{"compound": "InFeTeO6", "space_group": "P4_2nm", "method": "r²SCAN+U", "pressure derivative of the band gap [meV/GPa]": 48.5, "computed V(dE_g/dV) [eV]": -9.24, "computed logarithmic volume derivative of the minimum direct bandgap [eV]": -9.26, "normalized volume derivative of the magnetic moment, (V/M)(dM/dV)": 0.02, "bulk modulus [GPa]": 191}
{"compound": "VRbCl3", "space_group": "P6_3/mmc", "method": "r²SCAN+U+rVV10", "pressure derivative of the band gap [meV/GPa]": -15.4, "computed V(dE_g/dV) [eV]": 0.35, "computed logarithmic volume derivative of the minimum direct bandgap [eV]": 0.38, "normalized volume derivative of the magnetic moment, (V/M)(dM/dV)": 0.10, "bulk modulus [GPa]": 23.0}
{"compound": "ZnH2S2O8", "space_group": "P2_1/c", "method": "r2SCAN", "pressure derivative of the band gap [meV/GPa]": 125, "computed V(dE_g/dV) [eV]": -4.31, "computed logarithmic volume derivative of the minimum direct bandgap [eV]": -4.31, "bulk modulus [GPa]": 34.4}
{"compound": "ordered Ba0.5Sr0.5SeO4", "space_group": "R-3", "method": "r2SCAN", "pressure derivative of the band gap [meV/GPa]": 38.1, "computed V(dE_g/dV) [eV]": -1.68, "computed logarithmic volume derivative of the minimum direct bandgap [eV]": -1.68, "bulk modulus [GPa]": 44.2}
{"compound": "kieserite (MgSO4·H2O)", "method": "r2SCAN", "pressure derivative of the band gap [meV/GPa]": 104, "computed V(dE_g/dV) [eV]": -5.52, "computed logarithmic volume derivative of the minimum direct bandgap [eV]": -5.52, "bulk modulus [GPa]": 53.1, "experiment": "bulk modulus 48.1 GPa (high-pressure XRD)"}
{"compound": "Au2SrF12", "space_group": "P-4m2", "method": "r²SCAN+rVV10", "pressure derivative of the band gap [meV/GPa]": -73.3, "computed V(dE_g/dV) [eV]": 1.33, "computed logarithmic volume derivative of the minimum direct bandgap [eV]": 1.33, "bulk modulus [GPa]": 18.1}
{"compound": "Y2O3", "space_group": "R-3c", "method": "r2SCAN", "pressure derivative of the band gap [meV/GPa]": 2.9, "computed V(dE_g/dV) [eV]": -0.41, "computed logarithmic volume derivative of the minimum direct bandgap [eV]": -1.29, "bulk modulus [GPa]": 143, "experiment": "Y2O3 (Ia-3): bulk modulus 146 GPa (powder, equation of state)"}
{"compound": "BeBaAsH", "space_group": "P4/nmm", "method": "r2SCAN", "pressure derivative of the band gap [meV/GPa]": -3.3, "computed V(dE_g/dV) [eV]": 0.17, "computed logarithmic volume derivative of the minimum direct bandgap [eV]": 0.07, "bulk modulus [GPa]": 52.5}
{"compound": "Sc3YSe6", "space_group": "P2_1/m", "method": "r2SCAN", "pressure derivative of the band gap [meV/GPa]": -63.1, "computed V(dE_g/dV) [eV]": 3.58, "computed logarithmic volume derivative of the minimum direct bandgap [eV]": 3.58, "bulk modulus [GPa]": 56.7}
{"compound": "FeNa4O3", "space_group": "Cc", "method": "r²SCAN+U", "pressure derivative of the band gap [meV/GPa]": 42.4, "computed V(dE_g/dV) [eV]": -2.13, "computed logarithmic volume derivative of the minimum direct bandgap [eV]": -2.15, "normalized volume derivative of the magnetic moment, (V/M)(dM/dV)": 0.05, "bulk modulus [GPa]": 50.3}
{"compound": "CsSbF6", "space_group": "R-3", "method": "r2SCAN", "pressure derivative of the band gap [meV/GPa]": 16.0, "computed V(dE_g/dV) [eV]": -0.23, "computed logarithmic volume derivative of the minimum direct bandgap [eV]": -1.44, "bulk modulus [GPa]": 14.6}
{"compound": "Ba3GaB3O9", "space_group": "R-3", "method": "r2SCAN", "pressure derivative of the band gap [meV/GPa]": 68.7, "computed V(dE_g/dV) [eV]": -6.46, "computed logarithmic volume derivative of the minimum direct bandgap [eV]": -6.57, "bulk modulus [GPa]": 94.0}
{"compound": "chenite (Pb4CuS2O14H6)", "method": "r2SCAN", "pressure derivative of the band gap [meV/GPa]": 12.8, "computed V(dE_g/dV) [eV]": -0.56, "computed logarithmic volume derivative of the minimum direct bandgap [eV]": 0.39, "bulk modulus [GPa]": 43.4}
{"compound": "Ba3PbS4O16", "space_group": "Pm", "method": "r2SCAN", "pressure derivative of the band gap [meV/GPa]": 115, "computed V(dE_g/dV) [eV]": -6.78, "computed logarithmic volume derivative of the minimum direct bandgap [eV]": -6.58, "bulk modulus [GPa]": 59.2}
{"compound": "AlCoMnTa", "space_group": "F-43m", "method": "r2SCAN", "pressure derivative of the band gap [meV/GPa]": 5.4, "computed V(dE_g/dV) [eV]": -1.23, "computed logarithmic volume derivative of the minimum direct bandgap [eV]": -0.49, "bulk modulus [GPa]": 228}
{"compound": "Bi3AsTe6", "space_group": "R3m", "method": "r²SCAN+rVV10", "pressure derivative of the band gap [meV/GPa]": -99.2, "computed V(dE_g/dV) [eV]": 2.77, "computed logarithmic volume derivative of the minimum direct bandgap [eV]": 2.77, "bulk modulus [GPa]": 28.0}